Simulation summary

Formula  Space group  System  Theory  Remark  Result  observed
PbSi2N4  Cc  on the lattice of GeSi2N4  HSE06@PBE  -  calculated band gap 3.01 eV  -
trigonal HgTe (mercuric telluride)  P3221  -  DFT-PBEsol  -  calculated band gap 0.51 eV  HgTe (F-43m): band gap 0 eV (a semimetal, at an unstated temperature)
CdZnPbGeO6  R3  -  DFT-PBEsol  -  volume per atom 11.9 Å^3/atom  -
AlB2-type niobium diboride  P6/mmm  +2.4% equibiaxial strain in (0001)  DFT-PBEsol  -  lowest ω_opt(Γ) (< 0 if imaginary) 415.3 cm⁻¹  -
rhombohedral ordered Ga0.6Al0.4P  R3m  -  r2SCAN+D4  -  orientationally averaged effective hole mass (harmonic average) 0.286 m_e  -
AlN (aluminium nitride)  -  -  PBEsol+D3(BJ)  -  lowest ω_opt(Γ) (< 0 if imaginary) 234.3 cm⁻¹  -
monoclinic ScAlO3 (scandium orthoaluminate)  Cm  -  MACE-MPA-0 (machine-learned potential)  -  volume per atom 11.4 Å^3/atom  ScAlO3 (Pnma): volume 9.30 Å³/atom (diffraction)
BCT-zinc(II) oxide  -  +3% equibiaxial strain in (001)  DFT-PBEsol  -  calculated lowest direct bandgap 0.553 eV  unstrained ZnO (adamantine, P63mc): band gap 3.3 eV (300 K)
tetragonal YNi2Si2  I4/mmm  +2% strain along the [001] axis, no transverse cell relaxation  PET-OMat-S (machine-learned potential)  -  total energy per atom referenced to zero strain 3.812 meV atom⁻¹; applied uniaxial stress (σ > 0 for tension) 4.099 GPa  -
CdHgZn3Te5  Cm  +1% uniaxial strain along [001]  PET-OMat-S (machine-learned potential)  -  total energy per atom referenced to zero strain 0.298 meV atom⁻¹; applied uniaxial stress (σ > 0 for tension) 0.304 GPa  -
orthorhombic Fe2PtCo  Pmmm  -  DFT (LDA)  doubtful  formation energy from the elements -0.03 eV per atom  -
tetragonal K2Na2OI2  I4/mmm  -  HSE06@PBE  -  calculated lowest direct bandgap 2.984 eV  -
tetragonal Co2NCl  P-4m2  -  PET-OMat-S (machine-learned potential)  -  volume per atom 13.1 Å^3/atom  -
bcc tantalum metal  -  -  DFT (r2SCAN)  -  incompressibility 205 GPa  bulk modulus 196 GPa (bcc)
B2 AuZn  Pm-3m  +1.5% shear strain between [001] and [110]  AM05  -  N(E) within ~0.2 eV of E_F 0.242 states/eV per atom; mean Fermi velocity ⟨v_F⟩ 15.07 10⁵ m/s  -
monoclinic Hf3Ta3BC5  Cm  -1.6% equibiaxial strain in (001)  PET-OMat-S (machine-learned potential)  -  total energy per atom referenced to zero strain 11.04 meV atom⁻¹; mean in-plane stress (negative in compression) -9.403 GPa  -
orthorhombic RuPtPdNi  Pmmm  at the lattice parameters of FePtPdNi  LAK  -  total magnetic moment per atom 1.01 μB per atom  -
tetragonal In2AlSb3  I-4m2  -  PET-OMat-S (machine-learned potential)  -  volume per atom 34.3 Å^3/atom  -
CsCl-type cobalt monoaluminide  -  +0.5% equibiaxial strain in (001)  CHGNet 0.3.0 (machine-learned potential)  -  volume per atom 11.7 Å^3/atom  -
cubic ordered Si0.5Sn0.5  Pm-3m  -  DFT (LDA)  -  volume per atom 20.3 Å^3/atom  -
monoclinic GeBiSbTe4  C2/m  +1% equibiaxial strain in (010)  DFT (LDA)  doubtful: the average over energy may be far from the value at the Fermi level itself, and can even change the other way  N(E) within ~0.4 eV of E_F 0.440 states/eV per atom  -
orthorhombic ordered Ta0.75Nb0.25Ru  Pmmm  -  DFT (r2SCAN)  -  longest Nb–neighbour distance in the first coordination sphere 3.404 Å  -
monoclinic IrNi3Si4  Pm  biaxially strained by +1.5% in the (010) plane, cell otherwise fixed  GFN1-xTB (tight binding)  doubtful: it relaxed to a cell whose proportions differ from the given one's by over 8%  total energy per atom referenced to zero strain 5.184 meV atom⁻¹; mean in-plane stress (negative in compression) 3.663 GPa  -
trigonal Cd2Mn2Nb2O9  P-3c1  -  DFT (r2SCAN)  -  maximum local spin moment 4.530 μB  -
Nb3Mo3Co7  R3m  -  BLYP  -  calculated band gap 0.00 eV  -
tetragonal Fe3Pt2Co3  P-4m2  +1% equibiaxial strain in (001)  LAK  -  N(E) within ~0.2 eV of E_F 0.639 states/eV per atom; DOS spin polarization near E_F -68.02 %; maximum local spin moment 3.208 μB  -
1T-SnSSe  -  +1.5% equibiaxial strain in (0001)  PBE+D3(BJ)  -  volume per atom 24.4 Å^3/atom  -
orthorhombic AgCuS (copper silver sulfide)  Cmcm  -1.2% equibiaxial strain in (010)  DFT-PBE  without LO-TO splitting  highest Γ-point phonon frequency 303 cm⁻¹  -
tetragonal Sr2VPtO6  P4/mmm  -  DFT-PBE  -  formation energy from the elements -2.07 eV per atom  -
ZrSnS4  -  sheet, -0.5% biaxial strain in its plane  DFT (LDA)  doubtful: the gap is so narrow that the bands may be crossed or inverted  calculated band gap 0.12 eV  -
Mn2CoNiP2  Pmn21  -  DFT-PBEsol  -  N(E) within ~0.4 eV of E_F 0.599 states/eV per atom; DOS spin polarization near E_F -46.75 %; maximum local spin moment 2.379 μB  -
rhombohedral Y2AlGaN4  R3m  -  PET-OMat-S+D3(BJ) (machine-learned potential)  -  formation energy from the elements -1.18 eV per atom  -